Calculated properties

[PET-OMat-S (machine-learned potential)] Ru₂Rh₂Co₃ (space group R3m), (11-20) surface, 5.2 Å film: surface energy = 2.43 J/m²
[r2SCAN] inverse Heusler Fe₂CoAl: density of states within about 0.4 eV of the Fermi level = 0.771 states/eV per atom, spin polarisation near the Fermi level = -55.07 %, largest spin moment on one atom = 2.773 μB
[r2SCAN] Sn₂GeSi₁₁ (space group Cm), neutral vacant Si site (site 11 of 11), 42-atom cell, from the pure elements (remark: doubtful: it includes the strain energy of another functional's geometry): formation energy = 3.54 eV
[r²SCAN+D3(BJ)-ATM] TiRu₅Si₄ (space group P4/mmm), (101) surface, 11.5 Å film (remark: doubtful: it includes the strain energy of another functional's geometry): surface energy = 2.95 J/m²
[PET-OMat-S (machine-learned potential)] Hf₇C₃ (space group R-3m), Hf-site Y (site 4 of 4), 1 in 28: substitution energy = 0.95 eV
[N12] Mn₃Ga₂Al₂ (space group C2/m), (100) surface, 8.1 Å film: density of states within about 0.2 eV of the Fermi level = 0.749 states/eV per atom, spin polarisation near the Fermi level = -15.78 %, largest spin moment on one atom = 3.050 μB
[r2SCAN] Pb₂TiSnO₆ (space group R3), neutral vacant Pb site (site 2 of 2), 30-atom cell: mean outward shift of the defect site's first shell of neighbours = 0.127 Å, largest shift of a host atom = 1.264 Å
[HSE06+D3(BJ)] titanium trisulphide (space group P2₁/m), Ti-site Bi, 1 in 8 (remark: doubtful: a hybrid seldom loses a moment, so this one has probably kept a false state from its start): calculated widest gap near the Fermi level = 1.102 eV, calculated gap between filled and empty levels = 0.000 eV, net spin moment of the cell = 0.000 μB, largest spin moment on one atom = 0.000 μB; vs experiment: undoped TiS3 (P21/m): band gap 0.9 eV (77 K, photocurrent spectroscopy)
[r2SCAN] Mg₅CdSe₆ (space group C2/m): volume = 20.9 Å³ per atom
[PET-OMat-S (machine-learned potential)] BaMgAl₃ (space group I-4m2), Mg-site In, 1 in 9: substitution energy = -0.40 eV
[r2SCAN] ScRu₆P₄ (space group P-6m2), neutral vacant Ru site (11-fold site), 33-atom cell, from the pure elements: formation energy = 1.50 eV
[r2SCAN] Ni₆In₂SnSb (space group P-6m2): volume = 15.4 Å³ per atom
[MACE-MPA-0 (machine-learned potential)] HfCoNi₄ (space group F-43m), Ni-site Au, 1 in 16: substitution energy = 0.66 eV
[HSE06+D3(BJ)] HfZrSeO₅ (space group Pm): calculated band gap = 1.95 eV
[HSE12] SrHN (space group I4mm), (100) surface, 9.4 Å film (remark: doubtful: it includes the strain energy of another functional's geometry): surface energy = 0.84 J/m²
[r²SCAN+D3(BJ)] HfSn₂S₂Se₄ (space group C2/m), 2D slab, 2 layers: calculated smallest direct gap = 1.132 eV
[OFR2] Mn₆CN₂ (space group P-31m), neutral N interstitial, 27-atom cell, from the pure elements (remark: doubtful: it includes the strain energy of another functional's geometry): formation energy = -0.10 eV
[PBEsol] MnHgTe₂ (space group R-3m), (11-20) surface, 5.7 Å film: surface energy = 0.55 J/m²
[PBEsol] ordered Ba₁.₅Sr₁.₅Au₂Zn₂As₄ (space group C2/m): density = 7.177 g/cm³, mean distance to the nearest neighbour = 2.736 Å, lattice constant a = 32.88 Å, lattice constant b = 4.405 Å, lattice constant c = 7.632 Å, β of the conventional cell = 103.4 °
[LDA] RbSO₂H (space group C2/m), O-site Se (site 2 of 3), 1 in 16 (remark: doubtful: it includes the strain energy of another functional's geometry): substitution energy = 4.34 eV
[r2SCAN] HfGeN₂O (space group Cm), N-site C (next to 2 Ge and 1 Hf), 1 in 14: calculated widest gap near the Fermi level = 1.894 eV, calculated gap between filled and empty levels = 1.894 eV
[PET-OMAD-S (machine-learned potential)] Sc₆IrTeSe (space group P-62c): highest zone-centre vibration of the computed cell = 270.1 cm⁻¹, energy of mixing from Sc6IrTe2 and Sc6IrSe2 in the P-62m structure = 7.618 meV/atom
[r2SCAN] FeIr₃ (space group Pm-3m), Fe-site Ru, 1 in 8: density of states within about 0.4 eV of the Fermi level = 0.860 states/eV per atom, spin polarisation near the Fermi level = 15.55 %, net spin moment of the cell = 26.88 μB, largest spin moment on one atom = 3.397 μB
[r2SCAN] Ni₂Au₃CuSn₆ (space group P-31m), (11-20) surface, 10.7 Å film: mean distance to the nearest neighbour = 2.609 Å, distance between the film's outermost nuclei = 9.350 Å, shortest distance between two atoms = 2.557 Å